Volume: calculated and measured

### C10H8CoN6O4S2 (P-1)
| source | value | notes |
|---|---|---|
| r2SCAN+rVV10 | 10.87 Å³/atom | calculated |
| measured | 11.43 Å³/atom | 293 K, diffraction |

### Na2ZrMo3O12 (C2/c)
| source | value | notes |
|---|---|---|
| DFT-r2SCAN | 12.47 Å³/atom | calculated |
| measured | 12.60 Å³/atom | diffraction |

### beta-MgCl2 (P-3m1)
| source | value | notes |
|---|---|---|
| PBE+D3(BJ) | 22.07 Å³/atom | calculated |
| DFT (LDA) | 20.82 Å³/atom | calculated |
| MACE-MPA-0+D3(BJ) (machine-learned potential) | 22.2 Å³/atom | calculated |
| measured | 22.68 Å³/atom | diffraction |

### RbZn4P3 (P4/mmm)
| source | value | notes |
|---|---|---|
| DFT-PBE | 21.24 Å³/atom | calculated |
| DFT-r2SCAN | 20.62 Å³/atom | calculated |
| DFT-HSE06 | 21.1 Å³/atom | calculated |
| measured | 20.74 Å³/atom | 200 K, diffraction |

### Li(N2H4)2(BH4) (Pca21)
| source | value | notes |
|---|---|---|
| r2SCAN+rVV10 | 7.67 Å³/atom | calculated |
| measured | 8.31 Å³/atom | 298 K, diffraction |

### RbLiP2O6 (Fdd2)
| source | value | notes |
|---|---|---|
| DFT-r2SCAN | 14.41 Å³/atom | calculated |
| measured | 14.33 Å³/atom | 296 K, diffraction |

### NiTe6O13 (R-3)
| source | value | notes |
|---|---|---|
| r2SCAN+U | 14.25 Å³/atom | calculated |
| measured | 14.03 Å³/atom | 298 K, diffraction |

### BaZnTe2O7 (Ama2)
| source | value | notes |
|---|---|---|
| DFT-HSE06 | 14.32 Å³/atom | calculated |
| DFT-PBEsol | 14.12 Å³/atom | calculated |
| DFT-r2SCAN | 14.25 Å³/atom | calculated |
| measured | 14.12 Å³/atom | 296 K, diffraction |